According to r²SCAN+rVV10, ordered Y3GeTe1.5Se0.5 (space group C2/m) has an ε_1 at 633 nm of 6.0 and an Im(ε) at 633 nm of 9.4.
At the HSE06 level, Na3NdTb2Se6 (space group C2/m) (remark: 4f levels left out) shows a calculated band-gap energy of 2.56 eV.
According to r²SCAN+U shifted to the HSE06 gap, CeCr2VO6 (space group R3) has a refractive index in the long-wavelength limit of 2.21, an optical dielectric constant of 4.87, a RI at 589 nm of 2.36, a birefringence Δn at long wavelengths of 0.064, a birefringence Δn at 589 nm of 0.094 and a direct absorption edge (α = 1 μm⁻¹) of 2.31 eV.
At the r²SCAN level, Nb2Ni2Pd (space group P4/mbm) shows a bulk modulus of 216 GPa.
At the r²SCAN level, BaRh4As2 (space group P42/mnm) shows an absorptive part of the interband relative permittivity at 3 eV of 10 and an absorptive part of the interband relative permittivity at 5 eV of 6.8.
In the lab, La2O3 (P-3m1) shows a quadrupole coupling of 59 MHz (for La, for ¹³⁹La, by nuclear magnetic resonance, on a powder). At the r²SCAN level, La2O3 (space group R-3c) shows a principal EFG component V_zz at the La site of 12.3 ×10²¹ V/m², an EFG asymmetry parameter η at the La site of 0.00, a La quadrupolar coupling magnitude of 61.2 MHz, a highest ν_NQR(La) of 13.1 MHz, a principal EFG component V_zz at the O site of -1.08 ×10²¹ V/m² and an EFG asymmetry parameter η at the O site of 0.87.
According to r²SCAN, HfCo4Cu (space group F-43m) has a Hf local moment of -0.34 μB, a Co local moment of 1.72 μB and a Cu local moment of -0.04 μB.
At the r²SCAN+rVV10 level, C30H28N6NiO4S2 (space group P-1) shows a ΔH_f of -0.09 eV per atom.
According to r²SCAN, LaScNi4Ga2 (space group P-6m2) has a reflectance at 450 nm of 49 %, a reflectance at 550 nm of 53 %, a reflectance at 633 nm of 49 % and a reflectance at 650 nm of 49 %.
According to r²SCAN, CaYAu5Ga2 (space group P4/mmm) has a ħω_p (intraband, unscreened) of 5.44 eV, a smallest eigenvalue of the unscreened plasma frequency tensor of 5.15 eV, a lowest plasmon energy ħω_pl of 11.72 eV, a plasmonic quality factor −ε_1/ε_2 at 633 nm of 0.42, a total solar absorptance of an opaque surface of 32 % and a fraction of daylight transmitted by a 10-nm-thick film of 25 %.
At the r²SCAN level, PdCuSn4 (space group I4/mcm) shows a ΔH_f of -0.04 eV per atom.
At the r²SCAN level, Y2Cu2Si3 (space group Cmcm) shows a colour parameter L* of 76, an a* value of -1, a b* value of 0.00 and a chroma (C*_ab) of 1.
At the r²SCAN+rVV10 level, Cs2AgCuCl4 (space group Fddd) shows a Cs 5p orbital occupancy per atom of 6.0, a band center ε_5p − E_VBM of occupied Cs states of -8.40 eV, an Ag 4d orbital occupancy per atom of 9.9, a band center ε_4d − E_VBM of occupied Ag states of -3.21 eV, a Cu 3d orbital occupancy per atom of 9.9 and a band center ε_3d − E_VBM of occupied Cu states of -0.49 eV.
At the r²SCAN + spin-orbit coupling level, C9H18N2O3S (space group P21) shows an energy separation of the spin-split valence bands of 0.00 meV and a conduction-band spin splitting Δ_c of 1 meV.
According to r²SCAN, Ba3Mg2PuO9 (space group P-3m1) has an electronic density of states at the Fermi level N(E_F) of 0.15 per eV per atom.
According to r²SCAN shifted to the HSE06 gap, ordered Ba1.5Ca0.5ReN3 (space group P-3m1) has an ordinary refractive index at 589 nm of 2.46 and a refractive index n_c at 589 nm of 2.38.
According to r²SCAN+rVV10, Tl2CaGeCl6 (space group R-3) has a splitting of the top two valence bands of 0.79 eV.
At the r²SCAN level, Ba2Pt2In (space group Immm) shows a ħω_p (intraband, unscreened) of 3.65 eV, a smallest eigenvalue of the unscreened plasma frequency tensor of 2.03 eV, a lowest plasmon energy ħω_pl of 10.12 eV, a plasmonic quality factor −ε_1/ε_2 at 633 nm of 0.11, a total solar absorptance of an opaque surface of 47 % and a fraction of daylight transmitted by a 10-nm-thick film of 35 %.
According to r²SCAN+rVV10 shifted to the HSE06 gap, C4H14N2O6P2Zn2 (space group P2_1/c) has a direct absorption edge (α = 1 μm⁻¹) of 7.35 eV, a calculated absorption onset energy minus bandgap of 0.28 eV, a direct absorption edge (α = 10 μm⁻¹) of 7.72 eV, an optical absorption coefficient for vertical transitions at a wavelength of 589 nm of 0.00 per μm and an ideal PCE at 0.5 μm absorber thickness (direct transitions only) of 0.0 %.
According to r²SCAN+rVV10, Sr2ZnZrSe5 (space group Cmc2_1) has a cell volume per atom of 25.5 A^3/atom.
According to r²SCAN, Pt (space group R-3m) has an electronic density of states at the Fermi level N(E_F) of 1.67 per eV per atom.
At the r²SCAN+U level, SrPuRuO6 (space group P-31c) shows a Ru quadrupolar coupling magnitude of 10.5 MHz, a highest ν_NQR(Ru) of 3.06 MHz, a principal EFG component V_zz at the O site of 5.85 ×10²¹ V/m², an EFG asymmetry parameter η at the O site of 0.85, an O quadrupolar coupling magnitude of 3.62 MHz and a highest ν_NQR(O) of 0.981 MHz.
At the HSE06 level, SrPdF4 (space group Fddd) shows a calculated direct band gap of 3.47 eV and a calculated energy gap including spin-orbit interaction of 3.31 eV.
At the r²SCAN+rVV10 shifted to the HSE06 gap level, NpOAt (space group P4/nmm) shows a refractive index in the long-wavelength limit of 2.33, an optical dielectric constant of 5.42, a RI at 589 nm of 2.46, a birefringence Δn at long wavelengths of 0.137, a birefringence Δn at 589 nm of 0.187 and an Abbe no. of 10.